Simulation summary

GaP, (110)-oriented surface, thickness t = 5.8 Å; DFT (PBEsol); electron affinity χ 5.09 eV; vs measured: electron affinity = 3.74 eV ((110) face, photoemission ionisation energy less the band gap)
BiSbSTe$_{2}$ (space group R3m, No. 160), nanosheet, 1L; r2SCAN+rVV10 (remark: doubtful); VBM depth below vacuum 5.34 eV
Cu3Sn (space group P63/mmc); DFT (PBEsol); length of lattice vector a 5.492 angstrom; c-axis length 4.236 angstrom
MgNi$_{2}$P (space group Pnma, No. 62), (100)-oriented surface, thickness t = 16.0 Å; DFT (PBE); DOS within ~0.2 eV of E$_{F}$ 0.397 states/eV per atom
Sn$_{3}$PbS$_{4}$ (space group Pm$\bar{3}$m, No. 221); DFT (PBEsol); incompressibility 62 GPa
In2Ge2O7 (space group Fd-3m), neutral In vacancy, 44-atom cell, from the pure elements; MACE-MPA-0+D3(BJ) (machine-learned potential); energy of formation 7.32 eV
FeRh, (110)-oriented film, thickness ~11 Å, Mg replacing the outermost Fe atoms; DFT (PBE) (remark: doubtful); DOS within ~0.2 eV of E$_{F}$ 0.639 states/eV per atom
BaMn2P2 (space group I4/mmm); DFT (PBE); net magnetization 0.58 μ_B/atom
Sn$_{2}$S$_{3}$Se (space group Pmc2$_{1}$, No. 26), nanosheet, 1L; HSE06@PBE; theoretical minimum vertical band gap 1.855 eV
Ga$_{2}$NP (space group P3m1, No. 156), (11$\bar{2}$0)-oriented surface, thickness t = 3.5 Å; PBEsol+D3(BJ) (remark: doubtful: it includes the strain energy of another functional's geometry); γ$_{surf}$ 0.94 J/m2
CSi$_{7}$ (space group Cm, No. 8); DFT (r2SCAN); mean atomic volume 17.3 Å³ per atom
cubic K$_{2}$PtBr$_{6}$, (111)-oriented surface, thickness t = 6.1 Å; HSE06@PBE; electron affinity χ 4.47 eV
SiO$_{2}$ (space group Pna2$_{1}$, No. 33), (010)-oriented surface, thickness t = 10.7 Å; HSE06@PBE; theoretical VBM–CBM gap 5.57 eV; vs measured: bulk SiO2 (hexagonal, P3121): band gap = 8.9 eV (direct)
Ti (space group P6/mmm), V substituting for Ti (11-fold site), 1 in 36; rev-vdW-DF2 (remark: doubtful: it includes the strain energy of another functional's geometry); substitution energy E$_{sub}$ 0.33 eV
Ca3PI3 (space group I4132); DFT (PBEsol); length of lattice vector a 12.19 angstrom; vs measured: a = 12.315 Å
SnSi$_{4}$C$_{5}$ (space group I$\bar{4}$m2, No. 119), arsenic atom occupying a carbon lattice site (site 3 of 3), substituted fraction x = 1/25; DFT (r2SCAN); theoretical largest E$_{g}$ near the Fermi energy 1.282 eV; theoretical E$_{LUMO}$ − E$_{HOMO}$ 0.000 eV